DFT results

crystal, space group, system, functional, remark, result, experimental value
Ti₂Cr₆C₄AsP₃, Cm, fixed Ti₂V₆C₄AsP₃ cell, r²SCAN, doubtful, electronic density of states near the Fermi level (within about 0.4 eV) 0.486 states/eV per atom; spin polarization near EF 28.08 %; largest atomic spin magnetic moment 2.062 Bohr magnetons, -
PdAg2Cu3Sn6, P3m1, +2% uniaxial strain along [0001], LDA, -, electronic density of states near the Fermi level (within about 0.4 eV) 0.373 states/eV per atom, -
Ca₇In₃O₂, Cmmm, under an applied pressure of 1 GPa, PBEsol, -, electronic density of states near the Fermi level (within about 0.4 eV) 0.350 states/eV per atom, -
Fe₂Al₃Sn, Fd-3m, -, HSE06, -, electronic density of states near the Fermi level (within about 0.4 eV) 0.422 states/eV per atom, -
CrVO4-type PVO₄, Cmcm, parallel magnetic moments, optPBE-vdW, doubtful: the cell isn't fully relaxed, electronic density of states near the Fermi level (within about 0.4 eV) 0.366 states/eV per atom; spin polarization near EF 99.99 %; largest atomic spin magnetic moment 1.875 Bohr magnetons, "PVO4 (Cmcm): ordered moment = 0.8 μB (for V, 2 K, neutron powder diffraction)"
AlMo, I4₁/amd, -, PBEsol+SOC, -, electronic density of states near the Fermi level (within about 0.4 eV) 0.356 states/eV per atom; E − E(C2/m) -54.65 meV/atom, -
Nb2Ni, Cmmm, Amm2 order, r²SCAN, -, electronic density of states near the Fermi level (within about 0.4 eV) 1.044 states/eV per atom; energy relative to the ordered Fmmm structure 94.38 meV/atom, -
L12 CrPd₃, -, -, r2SCAN+rVV10, -, electronic density of states near the Fermi level (within about 0.4 eV) 1.081 states/eV per atom; largest atomic spin magnetic moment 3.534 Bohr magnetons, -